Simulation summary

Formula; Space group; Functional; Remark; V/N [Å3/atom]; measured
B2 PtSc; Pm-3m; PBEsol; -; 17.3; volume = 17.48 Å³/atom (diffraction)
MnP-type iridium monosilicide; Pnma; HSE06; -; 13.9; volume = 13.99 Å³/atom (diffraction)
monoclinic molybdenum dioxide; -; PBE; -; 11.2; volume = 10.83 Å³/atom (diffraction)
fluorite cadmium fluoride; -; PBEsol; -; 13.0; volume = 13.03 Å³/atom (diffraction)
AgI₃O₉Pd; P-1; r2SCAN; -; 15.7; volume = 15.61 Å³/atom (173 K, diffraction)
niobium pentabromide; P-1; revTPSS; it relaxed far from the starting structure; 51.2; volume = 30.28 Å³/atom (215 K, diffraction)
Cu3SbSe4; I-42m; B3LYP; -; 24.3; volume = 22.59 Å³/atom (diffraction)
WAl4; Cm; revPBE+D3; -; 15.4; -